aluminate sodalite Ca4Al6WO16 in I-43m / r²SCANh / calculated smallest valence-to-conduction band separation at the same k-point 5.31 eV
monoclinic sodium metathioantimonite in C2/c, r2SCAN-optimized structure / mBJ / calculated smallest valence-to-conduction band separation at the same k-point 1.53 eV [measured: NaSbS2 (alloy, Fm-3m): smallest direct gap 2.0 eV (film, optical absorption)]
Ca1 P2 Zn2 in P-3m1 / B3LYP / calculated smallest valence-to-conduction band separation at the same k-point 2.03 eV
chalcopyrite magnesium silicon diphosphide / vdW-DF2 / calculated smallest valence-to-conduction band separation at the same k-point 1.77 eV [measured: band gap 2.34 eV (chalcopyrite, UV-vis-NIR transmittance)]